Calculated properties

MgAuCu₂ (I4/mmm, tetragonal)
functional: HSE06
ΔEf: -0.2 eV per atom

HgZn₄S₃Te₂ (Imm2, orthorhombic)
functional: TPSS
remark: doubtful: it includes the strain energy of another functional's geometry
ΔEf: -0.5 eV per atom

Cd₂In₃AlO₈ (R-3m, rhombohedral)
functional: PBEsol
ΔEf: -1.7 eV per atom

RhClI2 (C2/m)
functional: r2SCAN+D3(BJ)
ΔEf: -0.7 eV per atom

ordered Hf₂.₅Ti₀.₅In (C222, orthorhombic)
functional: PET-OMAD-S (machine-learned potential)
ΔEf: -0.2 eV per atom

V2CuC (R3m)
functional: r2SCAN+SOC
ΔEf: -0.3 eV per atom

Al2PBi (Pmc21)
functional: r2SCAN
ΔEf: -0.3 eV per atom

HfN (P6₃/mmc, hexagonal)
functional: r2SCAN
ΔEf: -2.0 eV per atom
lab value: HfN (B1, Fm-3m): formation enthalpy = -88.2 kcal/mol (298 K)

Sr₂PdPtH₈ (C2/m, monoclinic)
functional: N12
remark: doubtful: it includes the strain energy of another functional's geometry
ΔEf: -0.3 eV per atom

CuAuC₈N₆ (Cm, monoclinic)
functional: mBEEF
remark: doubtful: it includes the strain energy of another functional's geometry
ΔEf: 0.4 eV per atom

La₃CaMg₂ (P4/mmm, tetragonal)
functional: HSE06
remark: doubtful: it includes the strain energy of another functional's geometry
ΔEf: -0.1 eV per atom

Sn₂HfSiO₈ (Imm2, orthorhombic)
functional: PBEsol
ΔEf: -2.3 eV per atom

Ni2Ag3 (R-3m)
functional: rVV10
remark: doubtful: it includes the strain energy of another functional's geometry
ΔEf: 0.2 eV per atom

LuAlO₃ (Pmc2₁, orthorhombic)
functional: r2SCAN+rVV10
ΔEf: -3.6 eV per atom

zincblende GaN (F-43m, cubic)
functional: LDA
ΔEf: -0.7 eV per atom
lab value: GaN (P63mc): formation enthalpy = -37.7 kcal/mol (standard heat of formation extracted from N2 equilibrium pressure curve, equilibrium N2 pressure)

stannite Ag₂ZnSnS₄
functional: LDA
ΔEf: -0.4 eV per atom

SrHfO₃ (Cmcm, orthorhombic)
functional: mBEEF
ΔEf: -3.6 eV per atom
lab value: SrHfO3 (Pnma): formation enthalpy = -1784 kJ/mol (298 K, Kubaschewski's thermochemical tables)

NbCu₅ (F-43m, cubic)
functional: r2SCAN
ΔEf: 0.1 eV per atom

K2YBiSe4 (P2/m)
functional: PET-OMat-S (machine-learned potential)
ΔEf: -1.3 eV per atom

HfZrTi₂S₈ (P3m1, trigonal)
functional: LDA
ΔEf: -1.6 eV per atom

BaAuSi (Pmma, orthorhombic)
functional: PET-OMAD-S (machine-learned potential)
ΔEf: -0.6 eV per atom

TiWPtCu (Pmmm, orthorhombic)
functional: HSE06
remark: doubtful: it includes the strain energy of another functional's geometry
ΔEf: -0.2 eV per atom

LiLuS₂ (P-3m1, trigonal)
functional: HSE06
ΔEf: -2.0 eV per atom

NbTi₂C₂N (Amm2, orthorhombic)
functional: HSE06
ΔEf: -0.6 eV per atom